Q: What does DFT (r2SCAN) give for orthorhombic Mo8W3Ta [Immm]?
A: The volume is 15.9 Å³ per atom.

Task: estimate the SOGGA11 result for a Sn dopant on an Al site (9-fold site) in orthorhombic Al3Pd [Pnma] (1 out of 24).
Answer: density of states within about 0.4 eV of the Fermi level 0.259 states/eV per atom

Q: What does r2SCAN+rVV10 give for trigonal Zn2Au2Ba3P4 [P-3m1]?
A: The density of states within about 0.4 eV of the Fermi level is 0.148 states/eV per atom.

Task: estimate the DFT (r2SCAN) result for neutral Cu on the Ti site in tetragonal TiCu4Te4 [I-42m] (pure-element reservoirs, 36-atom supercell).
Answer: defect formation energy 3.00 eV

Task: estimate the rev-vdW-DF2 result for monoclinic Cu2Pd4CaSr3Ge6 [Cm].
Answer: density of states within about 0.4 eV of the Fermi level 0.535 states/eV per atom

Q: What does DFT (r2SCAN) give for a neutral Ag vacancy in Pt4Ag [R-3m] (35-atom cell)?
A: The density of states within about 0.4 eV of the Fermi level is 1.204 states/eV per atom.

Q: What does HSEsol give for the (001) surface plane of orthorhombic SnInZr [Cmcm] (4.2 Å thick film)?
A: The calculated band gap is 0.00 eV.

Task: estimate the hybrid DFT (HSE06) result for a neutral P monovacancy (5-fold site) in orthorhombic Cu4La3P4 [Immm] (pure-element reservoirs, 33-atom supercell) (remark: doubtful: it includes the strain energy of another functional's geometry).
Answer: defect formation energy 3.25 eV

Q: What does hybrid DFT (HSE06) give for neutral Al on the Ga site in tetragonal AlGaNi2Rh2Ti2 [P-4m2] (pure-element reservoirs, 32-atom supercell) (remark: doubtful: it includes the strain energy of another functional's geometry)?
A: The defect formation energy is -0.44 eV.

Task: estimate the DFT (r2SCAN) result for Zn substituting for In in In2MnZr2S6 [C2/m] (1 in 6) (remark: not the ground state).
Answer: lattice constant a 6.383 Å, lattice constant b 11.20 Å, lattice constant c 7.591 Å, mean distance from the doped site to its 6 nearest neighbours 2.990 Å and change in volume per atom -1.784 %

Task: estimate the PET-OMAD-S (machine-learned potential) result for a 2D form of monoclinic ordered Hf0.5Ti0.5Se2 [C2/m] (1-layer-thick film) (remark: doubtful: it includes the strain energy of another functional's geometry).
Answer: energy of formation -1.19 eV per atom

When bulk MnGe (P213) is measured, the band gap is 0 eV (a metal, no gap).
Task: estimate the HISS result for the (10-10) surface of MnGe [P6/mmm] (15.9 Å film).
Answer: calculated band gap 0.00 eV

Task: estimate the PET-OMAD-S (machine-learned potential) result for monoclinic BiAuBaSe3 [P21/m].
Answer: bulk modulus 34 GPa

Task: estimate the PET-MAD-S 1.6 (machine-learned potential) result for a P dopant on a Se site (next to 2 Pb and 4 Sn) in triclinic SnPbSe2 [P-1] (1 out of 12).
Answer: substitution energy 1.13 eV

Task: estimate the PET-OMAD-S (machine-learned potential) result for monoclinic Pd2Pt3Ba8 [C2/m] (remark: without LO-TO splitting).
Answer: top optical phonon 142 cm⁻¹

Q: What does DFT (r2SCAN) give for the (110) surface plane of B1 PbS (6.3 Å thick film)?
A: The surface energy is 0.66 J/m².

Task: estimate the DFT (PBEsol) result for neutral Ru on the Te site in cubic RuSeTe [P213] (24 atoms per supercell).
Answer: net spin moment of the cell 1.985 μB and largest spin moment on one atom 0.946 μB

Q: What does DFT-LDA give for tetragonal AlIn2Zr3 [P4/mmm]?
A: The density of states within about 0.2 eV of the Fermi level is 0.768 states/eV per atom.

Task: estimate the hybrid DFT (HSE06) result for a neutral Zn monovacancy in cubic ordered Hf0.5Ti0.5Zn [Fm-3m] (32 atoms per supercell).
Answer: density of states within about 0.4 eV of the Fermi level 0.478 states/eV per atom

Task: estimate the DFT (PBEsol) result for the (100) surface plane of orthorhombic CuCsS [Cmcm] (5.3 Å thick film).
Answer: surface energy 0.20 J/m²

Task: estimate the PET-OMat-S (machine-learned potential) result for neutral Ti on the Si site in orthorhombic RuTiSi [Pnma] (pure-element reservoirs, 24-atom supercell).
Answer: defect formation energy 2.00 eV

Q: What does hybrid DFT (HSE06) give for a Cl dopant on a F site (next to 1 Mn and 1 Ti) in trigonal MnTi2F9 [P-3m1] (1 out of 27)?
A: The calculated widest gap near the Fermi level is 1.747 eV, the calculated gap between filled and empty levels is 0.443 eV, the net spin moment of the cell is 18 μB and the largest spin moment on one atom is 4.443 μB.

Task: estimate the r2SCAN+D4 result for the (110) surface plane of monoclinic In3Cu [P21/m] (10.6 Å thick film).
Answer: surface energy 0.67 J/m²

Task: estimate the DFT (r2SCAN) result for a Re dopant on an Ag site in cubic Ag3Pt [Pm-3m] (1 out of 24).
Answer: density of states within about 0.4 eV of the Fermi level 0.365 states/eV per atom